[PET-MAD-S 1.6 (machine-learned potential)] GeSc2Te4 in I-4m2: volume = 29.5 Å3/atom
[rev-vdW-DF2] CdCl2-type NiCl2 in R-3m: volume = 19.5 Å3/atom; vs measured: volume = 20.31 Å³/atom (diffraction)
[MACE-MPA-0 (machine-learned potential)] CoFeB in Ima2, +1.6% biaxial strain in the (001) plane: volume = 9.0 Å3/atom
[vdW-DF-C09] Mg-Cu compound MgCu2 in I4/mmm: volume = 13.7 Å3/atom; vs measured: MgCu2 (Fd-3m): volume = 14.42 Å³/atom (diffraction)
[MACE-MPA-0 (machine-learned potential)] titanium aluminum oxide (TiAlO3) in R3c: volume = 9.6 Å3/atom
[PET-OMat-S (machine-learned potential)] HfTi3N4 in C2/m: volume = 10.2 Å3/atom
[PBE] yttrium aluminum oxide (YAl3O6) in R3: volume = 9.9 Å3/atom
[PET-OMAD-S (machine-learned potential)] ordered ScTa0.5Nb0.5N2 in P-6m2, P-6m2 ordered phase, 40% dissimilar pairs: volume = 10.6 Å3/atom
[PBE] Hg2SeTe in R3m, at 6 GPa: volume = 30.0 Å3/atom
[r2SCAN] In2GaP2As in P3m1: volume = 24.8 Å3/atom
[optB88-vdW] beta-SrCN2 in R-3m: volume = 17.4 Å3/atom; vs measured: volume = 17.12 Å³/atom (293 K, diffraction)
[rev-vdW-DF2] β-stannous sulfide: volume = 24.1 Å3/atom; vs measured: SnS (Pnma): volume = 24.54 Å³/atom (diffraction)
[PBEsol] ordered Hf0.25Zr0.75O2 in P-42m, biaxially strained by -2% in the (110) plane: volume = 10.8 Å3/atom
[PBEsol] ordered Ga0.25Al0.75N in Cc: volume = 10.7 Å3/atom
[MACE-MPA-0 (machine-learned potential)] CSi9 in R3m: volume = 18.5 Å3/atom
[r2SCAN] rocksalt zirconium(III) nitride in Fm-3m: volume = 12.1 Å3/atom; vs measured: volume = 11.99 Å³/atom (diffraction)